DFT results

When cubic double perovskite Ba2YIrO6 is calculated with r2SCAN, the lightness (L*) is 51, the a* value is -5, the color parameter b* is -7 and the C* value in CIELAB color space is 9. When intermetallic NbPt12In3 [P4/mmm] is calculated with r2SCAN, the average interband ε₂ between 800 and 2500 nm is 39. As measured, Cu2ZnSnS4 (I-4) has a Debye temperature of 294 K (polycrystal, calorimetric, relaxation calorimetry). When copper zinc tin sulphide [Pmn21] is calculated with r2SCAN, the ratio of bulk modulus to shear modulus is 2.40, the longitudinal wave velocity is 5.08 km/s, the transverse wave speed cT is 2.63 km/s, the Debye velocity is 2.94 km/s, the Debye temperature TD is 324 K and the minimum lattice thermal conductivity is 0.79 W/m-K. When Cs2SrV3F12 [C2/m] is calculated with HSE06, the computed energy gap is 1.0 eV. We ran r2SCAN on intermetallic HfTiCuAu [P4mm] and found that its formation enthalpy is -0.3 eV/atom. When Cr2WF8 (chromium tungsten fluoride) [P-1] is calculated with r2SCAN+U, the elastic constant C44 is 37.2 GPa, the elastic constant C55 is 27.6 GPa, the elastic constant C66 is 12.7 GPa, the elastic constant C14 is 0.2 GPa, the elastic constant C15 is 0.6 GPa and the elastic constant C16 is -2.6 GPa. We ran r2SCAN on intermetallic Ca6RhPd5 [Cmmm] and found that its interband part of Im ε(ω) at a photon energy of 3 eV is 4.9 and its interband part of Im ε(ω) at a photon energy of 5 eV is 3.2. When Ga2Te2Se [Cc] is calculated with r2SCAN+rVV10, the ratio of bulk modulus to shear modulus is 1.51, the longitudinal wave velocity is 3.27 km/s, the transverse wave speed cT is 1.94 km/s, the Debye velocity is 2.15 km/s, the Debye temperature TD is 207 K and the minimum lattice thermal conductivity is 0.42 W/m-K. We ran r2SCAN+rVV10 on Sr7Br2Cl12 [P-6] and found that its cell volume per atom is 26 A^3/atom. We ran r2SCAN on intermetallic Ti4Nb4Pt [Fmmm] and found that its resistivity–mean free path product along the worst axis is 20.0 ×10⁻¹⁶ Ω m². We ran r2SCAN+rVV10 on Ca5YTe6 [C2/m] and found that its elastic constant C46 is 13.1 GPa. When intermetallic Pd2Cu8Zn [P-1] is calculated with r2SCAN, the formation enthalpy is -0.1 eV/atom.